Simulation summary

When Nd11Cu4In9 (No. 65) is calculated with DFT-r2SCAN (remark: 4f levels left out), the calculated band gap is 0.00 eV.
We ran GW (G₀W₀@r2SCAN) on Cs2Ca3I8 (C2/m) and found that its calculated band gap is 6.60 eV.
When Ti4C3Bi (No. 166) is calculated with DFT-r2SCAN, the calculated band gap is 0.00 eV.
When Li2Ni2Si (No. 166) is calculated with DFT-r2SCAN, the calculated band gap is 0.00 eV.
We ran r2SCAN+rVV10 on Sr3Cu2Sc2O5S2 (No. 139) and found that its calculated band gap is 2.32 eV. In the lab, it shows a band gap of 3.14 eV (undoped).
When Li3PaO4 (No. 139) is calculated with DFT-HSE06, the calculated band gap is 5.01 eV.
We ran G0W0 with spin-orbit coupling on tungsten sulfide selenide (No. 187) and found that its calculated band gap is 1.11 eV. In the lab, WSeS (P3m1) shows an optical gap of 1.9 eV (film, 1 layer, 0 K, photoluminescence).
When In2V2O7 (No. 12) is calculated with DFT-HSE06, the calculated band gap is 2.24 eV.
When Hf3CuGa3 (No. 12) is calculated with DFT-r2SCAN, the calculated band gap is 0.00 eV.
When cadmium hexafluorozirconate (No. 225) is calculated with DFT-HSE06, the calculated band gap is 8.20 eV.
We ran DFT-HSE06 on Li6FeH8 (Fm-3m) and found that its calculated band gap is 3.11 eV.
When BaLa3MgAlO8 (Amm2) is calculated with an optimally tuned hybrid with spin-orbit coupling, the calculated band gap is 4.58 eV.
We ran r2SCAN+rVV10 on K2NaAlAs2 (No. 72) and found that its calculated band gap is 1.68 eV.
We ran DFT-HSE06 on antifluorite dipotassium sulfide and found that its calculated band gap is 3.36 eV.
When calcium dicarbide-III is calculated with DFT-HSE06, the calculated band gap is 3.54 eV.
We ran DFT-HSE06 on Ti2VO5 (No. 15) and found that its calculated band gap is 0.94 eV.
When LaCoSn2 (Cmcm) (no spin) is calculated with DFT-r2SCAN, the calculated band gap is 0.00 eV.
We ran DFT-HSE06 on MgSc6Si2S14 (No. 143) and found that its calculated band gap is 2.84 eV.
When β-B2O3 (Cmc21) is calculated with DD-RSH-CAM, the calculated band gap is 12.96 eV. In the lab, B2O3 (α, hexagonal, P3121) shows a band gap of 9.0 eV.
We ran DFT-r2SCAN on Ni7Ge4 (Imm2) and found that its calculated band gap is 0.00 eV.
We ran DFT-HSE06 on LiAlO2 (P41212) and found that its calculated band gap is 6.55 eV.
When CsBeScSe3 (Cmcm) is calculated with DFT-r2SCAN, the calculated band gap is 2.00 eV.
When chlorine(V) fluoride (No. 36) is calculated with DFT-HSE06, the calculated band gap is 5.22 eV.
When yttrium orthoscandate (No. 62) is calculated with DFT-HSE06, the calculated band gap is 6.33 eV. Experimentally, YScO3 (amorphous) has a band gap of 6.0 eV (film).
We ran DFT-HSE06 on PbCl2-type barium dichloride and found that its calculated band gap is 6.35 eV.
We ran DFT-r2SCAN on AlSiCN (No. 26) and found that its calculated band gap is 3.34 eV.
When NdMg2RuO6 (No. 7) is calculated with DFT-r2SCAN (remark: 4f levels left out), the calculated band gap is 1.28 eV.
We ran DFT-HSE06 on rock-salt calcium monotelluride (No. 225) and found that its calculated band gap is 2.33 eV. In the lab, it shows an optical gap of 4.1 eV.
When AsSe2 (C2) is calculated with DFT-HSE06, the calculated band gap is 1.96 eV.
We ran DFT-HSE06 on Na4ReN3 (No. 9) and found that its calculated band gap is 3.71 eV.
We ran HSE06+D3 on boron(III) chloride (No. 176) and found that its calculated band gap is 6.02 eV.
When gallium monoarsenide is calculated with DFT-HSE06, the calculated band gap is 1.36 eV. In experiments on it, the band gap is 1.43 eV (sphalerite, at Γ).